Computed values

DFT-HSE06 run on Bi2WO6 (Pca21) finished: computed direct gap Eg^dir = 3.37 eV, computed band gap with SOC = 3.35 eV
DFT-HSE06 run on orthorhombic Ge₃SeS₂ (Pnma, no. 62) finished: computed direct gap Eg^dir = 0.17 eV
DFT-HSE06 run on cubic Ga₆Ba₄As₁₂Te (I-43m, no. 217) finished: computed direct gap Eg^dir = 0.59 eV
DFT-HSE06 run on cubic CdB₆O₁₀ (P2₁3, no. 198) finished: computed direct gap Eg^dir = 6.01 eV
DFT-HSE06 run on orthorhombic In₂Mg₂O₅ (Pbam, no. 55) finished: computed direct gap Eg^dir = 3.25 eV, computed band gap with SOC = 3.25 eV
DFT-HSE06 run on monoclinic Sr₃V₂O₉ (Cm, no. 8) finished: computed direct gap Eg^dir = 4.29 eV, computed band gap with SOC = 4.29 eV
optB86b-vdW run on monoclinic VK₂SbSe₂S₃ (P2₁/m, no. 11) finished: computed direct gap Eg^dir = 1.30 eV
DFT-HSE06 run on Ba2PbO2(SO4) (Cmc21) finished: computed direct gap Eg^dir = 3.93 eV
DFT-HSE06 run on InAlO3 (Pnma) finished: computed direct gap Eg^dir = 4.40 eV, crystallographic density Dx = 5.32 g/cm3, E_compound − E_competing phases = 9 meV/atom
DFT-HSE06 run on tetragonal MgCs₂Te₂ (P4₂/mcm, no. 132) finished: computed direct gap Eg^dir = 2.99 eV, computed band gap with SOC = 2.94 eV
DFT-HSE06 run on tetragonal Al₂SiS (I-42d, no. 122) finished: computed direct gap Eg^dir = 2.14 eV, crystallographic density Dx = 2.19 g/cm3
DFT-HSE06 run on monoclinic InSe₂H (Cc, no. 9) finished: computed direct gap Eg^dir = 2.17 eV, computed band gap with SOC = 2.12 eV
DFT-HSE06 run on orthorhombic Sc₂AuAgO₄ (Pbcm, no. 57) finished: computed direct gap Eg^dir = 3.40 eV, computed band gap with SOC = 3.22 eV
DFT-HSE06 run on tetragonal Ti₂SrBa₂O₇ (P4/nmm, no. 129) finished: computed direct gap Eg^dir = 3.46 eV, computed band gap with SOC = 3.36 eV
r2SCAN+U run on tetragonal cadmium pyrovanadate (I4₁md, no. 109) finished: computed direct gap Eg^dir = 2.22 eV
DFT-HSE06 run on chalcopyrite-type zinc germanium diphosphide finished: computed direct gap Eg^dir = 2.06 eV, computed band gap with SOC = 1.92 eV, crystallographic density Dx = 4.13 g/cm3, E_compound − E_competing phases = -36 meV/atom; vs experiment: smallest direct gap = 2.37 eV (chalcopyrite, 300 K, A transition, pseudodirect material), band gap = 2.0 eV (single crystal, absorption edge and electroreflectance), density = 4.04 g/cm³ (chalcopyrite, 298 K)
DFT-HSE06 run on monoclinic Sr₂O₄H₂ (C2/m, no. 12) finished: computed direct gap Eg^dir = 4.98 eV, computed band gap with SOC = 4.64 eV
DFT-HSE06 run on trigonal ordered Mg₀.₅Zn₀.₅Te₀.₅Se₀.₅ (P3m1, no. 156) finished: computed direct gap Eg^dir = 2.15 eV, computed band gap with SOC = 1.85 eV, crystallographic density Dx = 4.43 g/cm3, E_compound − E_competing phases = 14 meV/atom
DFT-HSE06 run on Tl2UO4 (Cmce) finished: computed direct gap Eg^dir = 3.31 eV
DFT-r2SCAN run on rhombohedral ScSiS₃ (R-3, no. 148) finished: computed direct gap Eg^dir = 1.54 eV
DFT-HSE06 run on Sr2ZnO3 (C2/c) finished: computed direct gap Eg^dir = 4.18 eV, crystallographic density Dx = 5.25 g/cm3, E_compound − E_competing phases = 13 meV/atom
DFT-HSE06 run on triclinic Zn₂HgLiBS₅ (P1, no. 1) finished: computed direct gap Eg^dir = 3.25 eV
DFT-HSE06 run on HgSc2F6 (Fd-3m) finished: computed direct gap Eg^dir = 4.46 eV
DFT-HSE06 run on tetragonal NaB₅C (P4mm, no. 99) finished: computed direct gap Eg^dir = 2.11 eV
DFT-HSE06 run on Cs3AsO (Cm) finished: computed direct gap Eg^dir = 1.11 eV
DFT-HSE06 run on LiLa2NbO6 (P21/c) finished: computed direct gap Eg^dir = 5.16 eV, computed band gap with SOC = 5.08 eV
DFT-HSE06 run on cubic ordered Sr₀.₂₅Ca₀.₇₅Se (Pm-3m, no. 221) finished: computed direct gap Eg^dir = 2.99 eV, computed band gap with SOC = 2.85 eV
DFT-HSE06 run on CdTe (P4/nmm) finished: computed direct gap Eg^dir = 1.19 eV; vs experiment: CdTe (F-43m): band gap = 1.44 eV (298 K)
DFT-HSE06 run on orthorhombic NbCa₂SbO₇ (Ima2, no. 46) finished: computed direct gap Eg^dir = 2.79 eV
DFT-HSE06 run on Ca4Cd3ZnHf8O24 (P-1) finished: computed direct gap Eg^dir = 5.40 eV
DFT-HSE06 run on cubic thallous molybdate (Fd-3m, no. 227) finished: computed direct gap Eg^dir = 2.63 eV, computed band gap with SOC = 2.45 eV
DFT-r2SCAN run on rhombohedral europium(III) borate (R-3c, no. 167) finished: computed direct gap Eg^dir = 0.19 eV